{"compound": "ZrVMoGa4", "space_group": "I-4m2", "method": "r2SCAN", "density of states within about 0.4 eV of the Fermi energy [states/eV per atom]": 0.494, "G_H [GPa]": 91.15, "polycrystalline Young's modulus (Hill) [GPa]": 228.6, "mixing enthalpy with respect to I4/mmm ZrV2Ga4 and I4/mmm ZrMo2Ga4 [meV/atom]": -12.64, "VRH Poisson's ratio": 0.254, "longitudinal acoustic velocity (polycrystalline average) [km s⁻¹]": 5.942}
{"compound": "Ta3NbIr5", "space_group": "Imm2", "method": "LDA", "remark": "doubtful: the cells may differ in a second way, such as a distortion that only some of them made, so their differences needn't come from the stated change", "density of states within about 0.4 eV of the Fermi energy [states/eV per atom]": 0.593}
{"compound": "MnPdS2 (10-10) surface", "space_group": "R-3m", "system": "4.5 Å thick film", "method": "MACE-MPA-0 (machine-learned potential)", "E_surf [J/m^2]": 0.8}
{"compound": "Pd2In", "space_group": "C2/m", "system": "(110) surface, 14.7 Å film", "method": "BEEF-vdW", "remark": "doubtful: it includes the strain energy of another functional's geometry", "E_surf [J/m^2]": 1.2}
{"compound": "Ti2CuAl4", "space_group": "R3m", "method": "PBEsol", "enthalpy of formation [eV/atom]": -0.1}
{"compound": "La2Rh2Ga (110) surface", "space_group": "Cmce", "system": "5.1 Å thick film", "method": "HSE06", "density of states within about 0.2 eV of the Fermi energy [states/eV per atom]": 0.693}
{"compound": "CrRh3", "space_group": "P-6m2", "method": "HSE06", "density of states within about 0.4 eV of the Fermi energy [states/eV per atom]": 0.713}
{"compound": "Au3In4", "space_group": "I-43d", "system": "Hg on the Au site, 1/12 substitution", "method": "r2SCAN", "energy of substitution [eV]": 0.6}
{"compound": "In2Ga3As3Sb2", "space_group": "Cm", "system": "(010) surface, 8.5 Å film", "method": "PBEsol", "E_surf [J/m^2]": 0.5}
{"compound": "RhPt3In", "space_group": "Cmcm", "method": "HSE06", "calculated band gap [eV]": 0.0}
{"compound": "Ca2RhAgN", "space_group": "P4/mmm", "system": "Cd on the Ca site, 1/12 substitution", "method": "PBEsol", "energy of substitution [eV]": 2.0}
{"compound": "ordered Sn0.1875Ge0.75Si0.0625", "space_group": "P3m1", "method": "BEEF-vdW", "calculated energy gap between occupied and unoccupied states [eV]": 0.000}
{"compound": "SnZrS3", "space_group": "Pnma", "system": "(010) surface, 3.7 Å film", "method": "HSE06", "calculated minimum direct band gap [eV]": 2.896, "experiment": "bulk SnZrS3 (Pnma): band gap = 1.21 eV (powder, optical measurement)"}
{"compound": "ordered HfTa0.5Nb0.5CrN3", "space_group": "C2", "method": "PBEsol", "net spin moment [Bohr magnetons per atom]": 0.3}
{"compound": "RaCuB2O5", "space_group": "C2", "system": "neutral B vacancy, 27-atom cell, from the pure elements", "method": "HSE06", "remark": "doubtful: it includes the strain energy of another functional's geometry", "energy of formation [eV]": 10.4}
{"compound": "La5Cu4Zn (101) surface", "space_group": "P4/mmm", "system": "14.1 Å thick film", "method": "r2SCAN", "calculated band gap [eV]": 0.0}
{"compound": "Ge3C2 (110) surface", "space_group": "Imm2", "system": "11.4 Å thick film", "method": "PBEsol", "calculated minimum direct band gap [eV]": 0.264}
{"compound": "ordered Mg0.4Zn0.6S", "space_group": "Imm2", "system": "neutral vacancy on the Zn sublattice (site 2 of 2), 30-atom host supercell, chemical potentials taken from the elemental phases", "method": "MACE-MPA-0 (machine-learned potential)", "energy of formation [eV]": 4.0}
{"compound": "MgLaZnIn2", "space_group": "I-4m2", "method": "PET-OMat-S (machine-learned potential)", "c44 [GPa]": 29.73, "VRH Poisson's ratio": 0.281, "longitudinal acoustic velocity (polycrystalline average) [km s⁻¹]": 3.780, "v_t (polycrystal) [km s⁻¹]": 2.087, "Debye temperature from elastic wave velocities [K]": 236.2}
{"compound": "ordered Sn0.25Si0.75", "space_group": "Pm", "system": "Pb on the Sn site (site 3 of 3), 1/6 substitution", "method": "r2SCAN", "energy of substitution [eV]": 0.6}
{"compound": "SrPt2Cd4", "space_group": "P42/mnm", "system": "Pd on the Pt site, 1/8 substitution", "method": "r2SCAN", "energy of substitution [eV]": 0.2}
{"compound": "Sc2Rh4ZnSn", "space_group": "R-3m", "system": "(10-10) surface, 5.1 Å film", "method": "r2SCAN+rVV10", "density of states within about 0.2 eV of the Fermi energy [states/eV per atom]": 0.542}
{"compound": "Ru3Co2Ni2 (010) surface", "space_group": "Cm", "system": "5.1 Å thick film", "method": "PBEsol", "workfunction [eV]": 4.6}
{"compound": "V3Cr4 (11-20) surface", "space_group": "R3m", "system": "10.1 Å thick film", "method": "HSE06", "remark": "doubtful: it includes the strain energy of another functional's geometry", "E_surf [J/m^2]": 3.4}
{"compound": "ordered Li2BaAs0.5P1.5", "space_group": "Amm2", "method": "r2SCAN", "V/N [Å³/atom]": 21}
{"compound": "Pb7S3Se3Te", "space_group": "P1", "system": "neutral Te interstitial, 28-atom host supercell, chemical potentials taken from the elemental phases", "method": "r2SCAN", "energy of formation [eV]": 2.2}
{"compound": "MgGa12", "space_group": "Im-3", "system": "neutral vacancy on the Mg sublattice, in the magnesium-rich limit, using a cell of 52 atoms", "method": "PBEsol", "remark": "doubtful: the cell's symmetry or starting geometry may have kept it from a lower structure", "energy of formation [eV]": 0.3}
{"compound": "In7P2As4Sb", "space_group": "Cm", "system": "Ga on the In site (site 7 of 7), 1/21 substitution", "method": "HSE06", "calculated energy gap between occupied and unoccupied states [eV]": 0.000}
{"compound": "FeB-type ZrGe (110) surface", "system": "5.1 Å thick film", "method": "PBEsol", "density of states within about 0.2 eV of the Fermi energy [states/eV per atom]": 0.706}
{"compound": "Ge5SeS5", "space_group": "P1", "method": "r2SCAN", "density of states within about 0.4 eV of the Fermi energy [states/eV per atom]": 0.319}
{"compound": "HfCu4Zn4 (110) surface", "space_group": "I4/mmm", "system": "11.9 Å thick film", "method": "r2SCAN+SOC", "remark": "doubtful: it includes the strain energy of another functional's geometry", "E_surf [J/m^2]": 1.3}
{"compound": "RuNiSi", "space_group": "P3m1", "method": "PBEsol", "density of states within about 0.4 eV of the Fermi energy [states/eV per atom]": 0.603, "G_H [GPa]": 66.85, "polycrystalline Young's modulus (Hill) [GPa]": 184.6, "c11 [GPa]": 399.9, "c12 [GPa]": 239.1, "c13 [GPa]": 163.0}